RbScO2 (I-42d) by DFT-HSE06 -> volume 19.2 Å³ per atom; vs experiment: RbScO2 (P63/mmc): volume = 14.63 Å³/atom (diffraction)
YbNi2P2 (I4/mmm) by DFT-r2SCAN -> magnetic moment 0.00 μB per atom
VTiC2 (R-3m) by DFT-r2SCAN -> density 5.39 g/cm³, cohesive energy 6.91 eV/atom, states at Fermi level 0.40 per eV per atom
paratellurite (tellurium dioxide) by DFT-r2SCAN -> volume 15.1 Å³ per atom; vs experiment: volume = 14.70 Å³/atom (diffraction)
AuPtPdH (I4mm) by r2SCAN+rVV10 -> formation energy -0.02 eV per atom
OsLaH9 (P-6m2) by DFT-r2SCAN -> density 6.43 g/cm³, cohesive energy 3.22 eV/atom, states at Fermi level 0.013 per eV per atom
Li8SnO6 (octalithium stannate) (R-3) by DFT-r2SCAN -> hole mass in the heaviest direction 6.00 mₑ, holes' distance to the next band at their edge 0.22 eV, electrons' least distance to the next band, among the states near their edge 3.50 eV, holes' least distance to the next band, among the states near their edge 0.00 eV
ZrCl2 (zirconium dichloride) (P-6m2) by a calculation of masses (PBEsol's bands fitted to HSE06's, with spin-orbit coupling) -> complexity factor of the electrons in HSE06 4.2, density-of-states mass of the electrons in HSE06 1.89 mₑ, electron mass in HSE06, in the lightest direction 0.73 mₑ, electron mass in HSE06, in the heaviest direction 0.73 mₑ, least vertical distance from the electrons' band to the next, near its edge, in HSE06 0.77 eV, assured complexity factor of the electrons in HSE06 4.2
CdLiSb (P63mc), temperature: 300 by PET-OMAD, anharmonic (SCPH), at 300 K (on a structure that the potential relaxed and DFT didn't) -> volume at 300 K by SCPH in a learned potential 23.79 Å³ per atom
defect chalcopyrite mercury gallium selenide by DFT-HSE06 -> calculated band gap 1.90 eV; vs experiment: band gap = 1.95 eV (single crystal, photoelectric measurements)
PtY5Te4 (C2/m) by r2SCAN+rVV10 -> largest atomic moment 0.04 μB, magnetisation 0.02 T, size of the spin polarisation at Fermi level 21 %
SnNbCl7 (Cm) by r2SCAN+rVV10 -> calculated Kane energy of the transition across the least direct gap 0.07 eV
rock-salt strontium oxide (Fm-3m) by DFT-HSE06 -> formation energy -2.76 eV per atom; vs experiment: formation enthalpy = -590.4 kJ/mol (298 K)
chalcopyrite AgFeSe2 (I-42d) by DFT-r2SCAN -> volume 24.0 Å³ per atom
defect chalcopyrite cadmium indium telluride by DFT-HSE06 -> calculated band gap 1.67 eV; vs experiment: band gap = 1.15 eV (indirect)
Pd2HgZn (P4/mmm) by DFT-r2SCAN -> density 12.65 g/cm³, cohesive energy 2.95 eV/atom, states at Fermi level 0.217 per eV per atom
AlNi4B4 (Immm) by PBEsol, at 300 K with vibrations -> volume at 300 K with vibrations by PBEsol 8.66 Å³ per atom
LuBiS2I2 (Pmmn) by r2SCAN+D4 -> magnetic moment 0.00 μB per atom
AlCuAsI (R3m) by a calculation of effective masses (r2SCAN on HSE06's structure, without spin-orbit coupling) -> hole mass in the lightest direction 0.44 mₑ, hole mass in the heaviest direction 1.24 mₑ, holes' distance to the next band at their edge 0.00 eV, electrons' least distance to the next band, among the states near their edge 1.17 eV, holes' least distance to the next band, among the states near their edge 0.00 eV, mean mass of the heavier carrier in r2SCAN 0.77 mₑ
HgCa2F6 (Immm), temperature: 300 by Boltzmann equation in PET-MAD, on a structure that the potential relaxed and DFT didn't -> share of the lattice thermal conductivity that is tunnelling between modes at 300 K by the Boltzmann equation in a learned potential 24 %, share of the heat-carrying phonons' scattering that is by four-phonon collisions at 300 K by the Boltzmann equation in a learned potential 11 %, free path beyond which half of the heat is carried at 300 K by the Boltzmann equation in a learned potential 6.5 nm
Pd7Ca4Ge6 (Im-3m) by a learned potential, quasi-harmonic to first order, on a structure that the potential relaxed and DFT didn't -> mean linear thermal expansion at 300 K by a learned potential 16.3 10⁻⁶/K, mean linear thermal expansion from 300 to 1000 K by a learned potential 16.8 10⁻⁶/K, mean Grüneisen parameter at 300 K by a learned potential 1.97, thermal pressure coefficient at 300 K by a learned potential 4.31 MPa/K, thermal expansion along a at 300 K by a learned potential 16.3 10⁻⁶/K, thermal expansion along b at 300 K by a learned potential 16.3 10⁻⁶/K
ordered MgSe0.5S0.5 (P-4m2) by DFT-r2SCAN -> largest coupling of a longitudinal thickness vibration 1.7 %, largest longitudinal piezoelectric strain coefficient 5.3 pC/N, largest longitudinal piezoelectric stress coefficient 0.30 C/m², largest transverse coefficient e31,f of a clamped film 0.27 C/m², largest longitudinal piezoelectric voltage coefficient 88.0 mV m/N, largest harvesting figure e31,f²/ε 1.2 GPa
NaAl(SO4)2 (R-3) by DFT-r2SCAN (remark: without LO-TO splitting) -> highest zone-center phonon 1304 cm⁻¹
NaTiTaS4 (P2/m) by DFT-r2SCAN -> density 4.43 g/cm³, energy above competing phases 60 meV/atom, cohesive energy 5.07 eV/atom, states at Fermi level 0.48 per eV per atom